Calculated properties

Formula  Space group  System  Method  Remark  Result  experimental value
HCdOF  P6₃mc  -  DFT-PBE  -  static dielectric constant 7.2  -
Hf₃S₄Se₂  -  2D sheet, uniaxially strained in-plane by -0.5%, normal to a shortest lattice vector  PBE0@PBE  -  calculated smallest direct gap 2.697 eV  -
ThSb2  P4/nmm  +1.5% biaxial strain in the (110) plane  WC  -  density of states within about 0.2 eV of the Fermi level 0.397 states/eV per atom  -
perovskite cadmium metastannate  -  +2.25% strain along the [010] axis, no transverse cell relaxation  DFT-r2SCAN  -  mean distance to the nearest neighbour 2.118 Å; shortest distance from Cd to its first shell of neighbours 2.273 Å; longest distance from Cd to its first shell of neighbours 2.886 Å  -
Nb₃AsP₂  C2  -0.8% (001) biaxial strain  PET-OMAD-S (machine-learned potential)  -  volume 15.9 Å³ per atom  -
A15 HgZr₃  -  -  DFT (LDA)  -  volume 20.5 Å³ per atom  volume = 21.48 Å³/atom (diffraction)
PtHfP₂Cl₂  P2/m  -  DFT-r2SCAN  -  formation energy -0.58 eV per atom  -
Sn2GePb  Pmm2  -  DFT-PBE  -  volume 34.8 Å³ per atom  -
ordered In₀.₇₅Ga₀.₂₅Te  I422  +1.5% (001) biaxial strain  vdW-DF  -  calculated band gap 0.60 eV  -
WGe2SiO8  Cmm2  -  DFT-r2SCAN  doubtful: it includes the strain energy of another functional's geometry  formation energy -1.99 eV per atom  -
BiRhO2S  P4mm  -  MACE-MPA-0 (machine-learned potential)  without LO-TO splitting  highest zone-center phonon 418 cm⁻¹  -
VTiS₂Se₂  -  2D sheet  DFT-PBEsol  doubtful  magnetic moment 0.04 μB per atom  -